{"formula": "Ti6CN5", "sg": "C2/m", "xc": "MACE-MPA-0 (machine-learned potential)", "remark": "without LO-TO splitting", "ω_max(Γ) [cm^-1]": 640}
{"formula": "ordered Ge0.125Si0.875", "sg": "C2/m", "case": "+1.5% biaxial strain in the (010) plane, other dimensions held", "xc": "Tersoff (force field)", "energy difference ΔE with respect to the unstrained lattice [meV per atom]": 6.393, "mean in-plane stress σ∥ (positive = tensile) [GPa]": 3.241}
{"formula": "beta-indium monoselenide", "case": "+0.8% biaxial strain in the (0001) plane", "xc": "PBE+D3", "remark": "without LO-TO splitting", "ω_max(Γ) [cm^-1]": 224, "measured": "unstrained InSe (P63/mmc): highest zone-centre phonon 227 cm⁻¹ (micro-Raman at room temperature)"}
{"formula": "ZrTi2N3", "sg": "I4/mmm", "case": "-2% biaxial strain in the (001) plane", "xc": "GGA-PBEsol", "strain along the (001) plane normal [%]": 0.876}
{"formula": "Ru2Br3I3", "sg": "Amm2", "case": "+1.2% biaxial strain in the (100) plane", "xc": "PBE+D3(BJ)", "atomic volume [Å^3/atom]": 29.2}
{"formula": "TaNb5N6", "sg": "C2/m", "case": "+2% biaxial strain in the (001) plane, other dimensions held", "xc": "GGA-PBEsol", "mean distance to the closest neighbouring atom [Å]": 2.183, "minimum first-shell distance around N [Å]": 2.107, "first-shell N bond distance (max.) [Å]": 2.292}
{"formula": "FeCoNi2B2", "sg": "Fmm2", "case": "+2.4% uniaxial strain along [010]", "xc": "GGA-PBEsol", "density of states N(E) averaged over approximately EF ± 0.2 eV [states/eV per atom]": 0.912, "spin polarization near EF [%]": -34.65, "maximum spin magnetic moment on a single atom [μB]": 1.927, "energy difference ΔE with respect to the unstrained lattice [meV per atom]": 3.545, "uniaxial normal stress (compression negative) [GPa]": 5.721}
{"formula": "Sn3Si3N8", "sg": "Pm", "xc": "r²SCAN", "cell length a [Å]": 8.207, "b lattice parameter [Å]": 3.142, "unit-cell parameter c [Å]": 8.230, "volumetric mass density [g/cm3]": 4.941, "mean distance to the closest neighbouring atom [Å]": 1.813, "interaxial angle β in the conventional cell [deg]": 119.0}
{"formula": "LiBeP", "sg": "P4/nmm", "case": "+1% biaxial strain in the (001) plane", "xc": "GGA-PBEsol", "computed energy gap [eV]": 1.05}
{"formula": "Al2InN3", "sg": "Cmc2_1", "case": "+3% biaxial strain in the (001) plane", "xc": "GGA-PBE", "computed minimum direct energy gap [eV]": 1.778}
{"formula": "Mg5Sn2O7", "sg": "C2/m", "case": "on the lattice of Mg5Zn2O7", "xc": "HSE03", "computed minimum direct energy gap [eV]": 0.918}
{"formula": "TiSnPt2S8", "sg": "C2/m", "case": "+2.4% biaxial strain in the (001) plane", "xc": "MACE-MPA-0 (machine-learned potential)", "energy difference ΔE with respect to the unstrained lattice [meV per atom]": 5.733, "mean in-plane stress σ∥ (positive = tensile) [GPa]": 1.716}
{"formula": "Li2SnWO6", "sg": "R3", "xc": "PET-OMat-S+D3(BJ) (machine-learned potential)", "remark": "without LO-TO splitting", "ω_max(Γ) [cm^-1]": 844}
{"formula": "Cu4GeP10", "sg": "R3m", "xc": "MACE-MPA-0 (machine-learned potential)", "E_form [eV per atom]": -0.11}
{"formula": "PdAuSn4Sb4", "sg": "C222", "case": "+2.4% uniaxial strain along [010]", "xc": "MACE-MPA-0 (machine-learned potential)", "atomic volume [Å^3/atom]": 26.4}
{"formula": "silicon", "sg": "C2/m", "xc": "optB86b-vdW", "atomic volume [Å^3/atom]": 21.1, "measured": "Si (Fd-3m): volume 20.02 Å³/atom (298 K, diffraction)"}